Simulation summary

With PBE0, we obtain for TlYbSe2 (P63/mmc) (at the lattice parameters of CsYbSe2) (remark: 4f levels left out) a computed band-gap energy of 2.2 eV. With HSEsol, we obtain for hydrogen chloride (Pnma) a computed band-gap energy of 7.2 eV. Calculations on Ta4Pt5Pd (P4/mmm) (+1.5% axial strain in the [100] direction) with HSE06 yield a computed band-gap energy of 0.0 eV. Calculations on Mn5Ir4 (I4/mmm) with vdW-DF-cx (remark: not the ground state; doubtful) yield a computed band-gap energy of 0.0 eV. Calculations on A15 triniobium aluminide (Pm-3n) (under 4.5 GPa) with MS1 yield a computed band-gap energy of 0.0 eV. Measurements on Nb3Al (Pm-3n) at ambient pressure find a band gap of 0 eV (a metal, no gap). With HSE06, we obtain for HfMnC (P-62m) (ε_biax = -2.4% in the (0001) plane) a computed band-gap energy of 0.0 eV. With HSE06, we obtain for wurtzite-stannite Cu2HgGeS4 (Pmn21) (ε_biax = +1.5% in the (010) plane) a computed band-gap energy of 1.2 eV. Experiment gives unstrained Cu2HgGeS4 (high-temperature orthorhombic, Pmn21) a band gap of 1.6 eV. Calculations on MgHg2Zn2Te5 (Imm2) with AM05 yield a computed band-gap energy of 0.5 eV. Calculations on Cu2CdSnS2Se2 (C2) with GW (G0W0 from r²SCAN) yield a computed band-gap energy of 0.3 eV. Calculations on lithium hexafluorostannate (P312) with MS-B86bl yield a computed band-gap energy of 5.8 eV. Calculations on RuCo4NiAl2 (R-3m) with BEEF-vdW yield a computed band-gap energy of 0.0 eV. Calculations on Sc4As2PSe (P4/mmm) with r2SCAN yield a computed band-gap energy of 0.0 eV. Calculations on C4H5NO4S (P-1) (ε_biax = +4.5% in the (001) plane) with HSE06+D3 yield a computed band-gap energy of 5.1 eV. Calculations on magnesium indium sulfide (R-3m) with HSEsol yield a computed band-gap energy of 2.0 eV. Calculations on AgBGeS4 (I-4) with HSE06 (remark: doubtful: two programs disagree under PBEsol) yield a computed band-gap energy of 3.1 eV. With PBEsol+D3(BJ), we obtain for In3GaAl2Sb5P (Cm) a computed band-gap energy of 0.2 eV. Calculations on Zr2Nb2B3 (C2/m) (on the lattice of Zr2Nb2C3) with HISS yield a computed band-gap energy of 0.0 eV. Calculations on Cu2ZnGeSTe3 (Cm) (+1.2% biaxial strain in the (001) plane) with HSE06 (remark: doubtful) yield a computed band-gap energy of 0.5 eV. With LDA, we obtain for Pt2Pd2GeSi3 (Pm) a computed band-gap energy of 0.0 eV. With MS0, we obtain for Ti6In2O (Fm-3m) (remark: doubtful: the gap is so narrow that the bands may be crossed or inverted) a computed band-gap energy of 0.1 eV. Calculations on cyclododecasulfur (sulfur) (+2.4% equibiaxial strain in (010), other strain components zero) with HSE06+D3(BJ) yield a computed band-gap energy of 3.3 eV. In the lab, unstrained S (Fddd) shows a band gap of 2.6 eV (300 K). Calculations on C6HI2N3O6 (C2) with HSE06+D3(BJ) yield a computed band-gap energy of 2.7 eV. Calculations on KLiCdO2 (C2/m) with r²SCAN50+SOC yield a computed band-gap energy of 5.7 eV. With r2SCAN, we obtain for InLaPd2 (R-3m) a computed band-gap energy of 0.0 eV. Calculations on VCuTe2 (P21/m) (↑↑↓↓ spin order) with LDA yield a computed band-gap energy of 0.0 eV. With HSE06, we obtain for Hf2InN (R-3m) a computed band-gap energy of 0.0 eV. With LDA, we obtain for TiTaGaC (P-3m1) a computed band-gap energy of 0.0 eV. With HSE06, we obtain for In8O8Te3S (P4/mmm) a computed band-gap energy of 0.0 eV. Calculations on Hf3Fe4Ga (R-3m) with rVV10 yield a computed band-gap energy of 0.0 eV. Calculations on Cr3C (Pnma) with LDA yield a computed band-gap energy of 0.0 eV. Calculations on Ge2SnO4 (C2/m) with r²SCANh yield a computed band-gap energy of 2.6 eV. Calculations on C3H5N9 (P-1) (ε_biax = +3% in the (001) plane) with GW (G0W0 from HSE06) yield a computed band-gap energy of 6.8 eV.